Computed values

PBEsol predicts that hexagonal HgCoS2 [P63/mmc] (on the lattice of AuCoS2) has a DOS within ~0.2 eV of EF of 0.447 states/eV per atom.
AM05 predicts that orthorhombic HfTaW2Si4 [Pmmm] has a DOS within ~0.2 eV of EF of 0.543 states/eV per atom.
HSE06 predicts that double perovskite Ba2NiOsO6 has a magnetic moment per atom of 0.40 Bohr magnetons per atom. Experiment gives Ba2NiOsO6 (P-3m1) a saturation moment per atom of 0.071 μB (powder, 5 K, SQUID isothermal magnetization).
vdW-DF3-opt2 gives Ca2Ir4InSi3 [P-4m2] (remark: doubtful: it includes the strain energy of another functional's geometry) a formation energy from the elements of -0.72 eV/atom.
r²SCAN gives monoclinic EuTaSe4 [C2/c] a computed band gap of 0.00 eV.
HSE06 gives trigonal LiYbAg2Sb2 [P-3m1] (-1.5% biaxial strain in the (0001) plane) a DOS within ~0.2 eV of EF of 0.332 states/eV per atom.
HSE06+BSE gives C6HBr2N3O6 [C2] a lowest direct exciton binding energy of 3.277 eV and a lowest bright exciton energy of 2.559 eV.
r2SCAN+rVV10 predicts that tetragonal Nb2Se [P4/nmm] (-1% biaxial strain in the (001) plane) has a DOS within ~0.2 eV of EF of 0.628 states/eV per atom.